Calculated properties

When tetragonal Ti4MoWNi2 (P4/mmm, No. 123) is calculated with OFR2, the volume per atom is 14.5 Å³ per atom.

We ran LAK on zinc-blende AlN (at 9 GPa) and found that its volume per atom is 10.1 Å³ per atom. Experiment gives AlN (P63mc) at ambient pressure a volume of 10.43 Å³/atom (diffraction).

When trigonal ScNb3C2P2 (P3m1, No. 156) (+0.5% uniaxial strain along [1-100]) is calculated with HSE, the volume per atom is 13.8 Å³ per atom.

When monoclinic Rh10SnGe5 (Pm, No. 6) (+3% biaxial strain in the (001) plane) is calculated with r²SCAN, the volume per atom is 14.8 Å³ per atom.

We ran rev-vdW-DF2 on triclinic FeS6F2 (P-1, No. 2) (spins alternating (100) planes) and found that its volume per atom is 18.5 Å³ per atom.

We ran PBEsol+D3(BJ) on monoclinic GaTe (C2/m) and found that its volume per atom is 27.9 Å³ per atom. Measurements on it find a volume of 29.94 Å³/atom (diffraction).

We ran Stillinger-Weber (force field) on wurtzite CdSe (P6_3mc, No. 186) (-2.4% uniaxial strain along [1-100]) and found that its volume per atom is 27.3 Å³ per atom. Measurements on unstrained CdSe (P63mc) find a volume of 28.05 Å³/atom (diffraction).

When B7N3P3As (Imm2) is calculated with GGA-PBEsol, the volume per atom is 9.2 Å³ per atom.

When In2CoNiSn2 (R3m) (+1.6% biaxial strain in the (11-20) plane) is calculated with r²SCAN, the volume per atom is 19.8 Å³ per atom.

When monoclinic PbHfSiO5 (C2/c, No. 15) (-1.5% biaxial strain in the (100) plane) is calculated with r²SCAN, the volume per atom is 13.2 Å³ per atom.

We ran r2SCAN+rVV10 on orthorhombic W4Cr3ReSn4 (Amm2, No. 38) and found that its volume per atom is 17.2 Å³ per atom.

When cubic RhSn2 (Fm-3m, No. 225) is calculated with HSE, the volume per atom is 21.1 Å³ per atom. Experiment gives RhSn2 (I4/mcm) a volume of 19.37 Å³/atom (diffraction).

We ran r²SCAN on trigonal Mg4Zn4S7Se (P3m1, No. 156) (-1.5% biaxial strain in the (10-10) plane) and found that its volume per atom is 21.1 Å³ per atom.

We ran GGA-PBEsol on cubic Li2AgIn (F-43m, No. 216) and found that its volume per atom is 17.0 Å³ per atom. Measurements on Li2AgIn (F-43m) find a volume of 17.74 Å³/atom (diffraction).

When hexagonal close-packed Ni is calculated with GGA-PBEsol, the volume per atom is 10.4 Å³ per atom. When Ni (Fm-3m) is measured, the volume is 10.94 Å³/atom (diffraction).

When Fe13Ge3 (Pm-3m) (-0.75% uniaxial strain along [110]) is calculated with CHGNet 0.3.0 (machine-learned potential), the volume per atom is 11.8 Å³ per atom.

We ran DFT-LDA on orthorhombic Cu2Au3Sb (Cmmm, No. 65) and found that its volume per atom is 16.2 Å³ per atom.

We ran PET-OMat-S (machine-learned potential) on monoclinic ScGaAl2N4 (C2/m, No. 12) and found that its volume per atom is 9.6 Å³ per atom.

We ran PET-MAD-S 1.6 (machine-learned potential) on cubic Rb2MgCdF6 (Fm-3m, No. 225) and found that its volume per atom is 15.1 Å³ per atom.

When tetragonal Li2InGaS4 (I-42m, No. 121) is calculated with PET-MAD-S 1.6+D3(BJ) (machine-learned potential), the volume per atom is 20.7 Å³ per atom.

When NaLaTi2O6 (P4/mmm) (+1% biaxial strain in the (100) plane) is calculated with r²SCAN, the volume per atom is 11.9 Å³ per atom.

We ran GGA-PBEsol on orthorhombic InB4P4Sb (Imm2, No. 44) and found that its volume per atom is 15.0 Å³ per atom.

When trigonal TiPt2Si6 (P-3m1, No. 164) is calculated with OFR2, the volume per atom is 16.0 Å³ per atom.

When tetragonal Ta8Ru3Zn (P4/mmm, No. 123) is calculated with r²SCAN, the volume per atom is 16.5 Å³ per atom.